First-principles data

Calculations on Sc2AlN3 [P-3m1, no. 164] (+3% uniaxial strain along [1-100], other dimensions held) with MACE-MPA-0 (machine-learned potential) yield an E_strained − E_unstrained of 11.82 meV/atom and a uniaxial normal stress (compression negative) of 11.71 GPa.
Calculations on bcc Au with RPBE yield an electronic density of states near the Fermi level (within about 0.2 eV) of 0.292 states/eV per atom and an average electron speed at the Fermi level of 13.78 10⁵ m/s.
With r2SCAN, we obtain for SnSi2Ge3 [Cc, no. 9] (+1.5% biaxial strain in the (001) plane, other dimensions held) a calculated band gap Eg of 0.46 eV.
With CHGNet 0.3.0 (machine-learned potential), we obtain for ordered Cd0.25Zn0.75Te [P3m1, no. 156] (+1.2% biaxial strain in the (0001) plane) an E_strained − E_unstrained of 1.176 meV/atom and a mean in-plane stress (negative in compression) of 0.480 GPa.
With PBEsol, we obtain for CuAu-ordered InGaP2 [P-4m2] a mean atomic volume of 22.6 A^3/atom.
Experiment gives ScS (Fm-3m) a volume of 17.23 Å³/atom (diffraction). Calculations on rock salt ScS with PBE yield a mean atomic volume of 17.8 A^3/atom.
Calculations on ordered TlCl0.5Br0.5 [P4/mmm, no. 123] with PET-MAD-S 1.6 (machine-learned potential) yield a bulk modulus K of 23 GPa.
With PBE, we obtain for NbWTi2O8 [Imm2, no. 44] (+1% uniaxial strain along [010]) a longest center-to-vertex distance in the Ti coordination polyhedron of 2.064 Å and an average Poisson strain of -0.191 %.
Calculations on L12 LiAl3 (+6.75% shear strain between [001] and [110]) with rev-vdW-DF2 yield an electronic density of states near the Fermi level (within about 0.2 eV) of 0.323 states/eV per atom, an E_strained − E_unstrained of 9.231 meV/atom and a stress in shear of 2.779 GPa.
Calculations on In2AlP2Bi [P3m1, no. 156] with r2SCAN yield a calculated band gap Eg of 0.00 eV.
With HSE06@PBE, we obtain for InGa2AlAs4 [Pm, no. 6] (+2.4% uniaxial strain along [010]) a calculated lowest direct band-gap energy E_dir of 1.149 eV.
Calculations on Pt3PdGeSi3 [Pm, no. 6] (+3% biaxial strain in the (100) plane) with SevenNet-0 (machine-learned potential) yield a mean atomic volume of 16.1 A^3/atom.